First-principles data

MgCaO2 (R-3m), +2% biaxial strain in the (11-20) plane by WC => hole eff. mass (directional harmonic avg.) 0.903 m₀
NiSi2 (Fm-3m) by RPBE => cell volume per atom 13.8 Å3/atom [experiment: volume = 13.17 Å³/atom (diffraction)]
cubic BiLi3 by PBE => lowest zone-centre optic mode frequency (negative when imaginary) 161.3 1/cm
GaAs (P6_3mc, hexagonal), using the InAs cell parameters by LDA (remark: doubtful) => single-crystal elastic constant C44 28.02 GPa, isotropic Poisson ratio (VRH) 0.008, aggregate compressional wave velocity VP 3.796 km/s, aggregate shear-wave velocity VS 2.673 km/s, Debye temperature from elastic constants 285.6 K [experiment: unstrained GaAs (F-43m): Poisson's ratio = 0.24, longitudinal speed of sound = 5.24 km/s, transverse speed of sound = 3.35 km/s (single crystal, 300 K, piezoelectrically active shear mode), Debye temperature = 360 K (effective value at 300 K)]
TiWO4 (Pmn2_1, orthorhombic), external pressure of 4 GPa by PBEsol => cell volume per atom 10.6 Å3/atom
TiPbCaSrO6 (I-4, tetragonal), ε_biax = -2.25% in the (001) plane by PBEsol => ε⊥ (normal to the (001) plane) 1.625 %
Cd2MgS3 (P3m1, trigonal) by PBE => cell volume per atom 25.1 Å3/atom
CoPS4, two-dimensional structure by HSE03 => conduction band minimum below the vacuum level 4.46 eV
gray tin (Sn) by PBEsol => cell volume per atom 35.0 Å3/atom [experiment: volume = 34.19 Å³/atom (diffraction)]
Zn3Cd2S3Se2 (R3m, rhombohedral), +3% strain applied along the [0001] axis by r2SCAN => elastic strain energy 5.995 meV/atom, axial stress under uniaxial loading (tensile positive) 2.907 GPa
Mg3BeO4 (I-42m, tetragonal) by WC => enthalpy of formation -2.65 eV atom⁻¹
ordered Cd0.5Zn0.5S (R3m, rhombohedral), ε_biax = -3% in the (0001) plane by optB88-vdW => cell volume per atom 22.4 Å3/atom
ZrSSe (P3m1, trigonal) by r2SCAN (remark: doubtful: it includes the strain energy of another functional's geometry) => enthalpy of formation -1.69 eV atom⁻¹
TiZrSn2O6 (P4/mmm, tetragonal) by PBEsol => enthalpy of formation -2.35 eV atom⁻¹
HfLi2N2 (P-3m1, trigonal) by PBEsol => compression modulus 144 GPa
NiPdGe2 (P2_1/m, monoclinic), -2.25% strain applied along the [010] axis by PBEsol => cell volume per atom 14.5 Å3/atom
Sb2AsPO10 (C2, monoclinic) by PBE (remark: doubtful) => hole eff. mass (directional harmonic avg.) 2.386 m₀
rock-salt ScBi (Fm-3m), +1% uniaxial strain along [111] by PBE => lowest zone-centre optic mode frequency (negative when imaginary) 178.3 1/cm
Sc2ZnO4 (Fd-3m, cubic), ε_biax = +1% in the (001) plane by rigid-ion Morse (force field) => cell volume per atom 12.0 Å3/atom
L12-ordered PtFe3, ε_biax = +2% in the (001) plane by r2SCAN => net magnetization 2.32 Bohr magnetons per atom [experiment: unstrained PtFe3 (Cu3Au type, Pm-3m): saturation moment per atom = 2.24 μB (0 K, ordered state)]
ordered NiSe0.5S0.5 (P-6m2, hexagonal) by PBEsol => lowest zone-centre optic mode frequency (negative when imaginary) 98.06 1/cm
anhydrite (CaSO4), ε_biax = -1.5% in the (010) plane by PBEsol => elastic strain energy 3.168 meV/atom, mean in-plane normal stress in the tension-positive convention -2.321 GPa
ScTlS2 (P6_3/mmc, hexagonal), ε_biax = +1% in the (0001) plane by GW (G0W0 from PBEsol) => calculated lowest direct band-gap energy E_dir 2.930 eV
VMoS4 (P-6m2) by PBE => net magnetization 0.12 Bohr magnetons per atom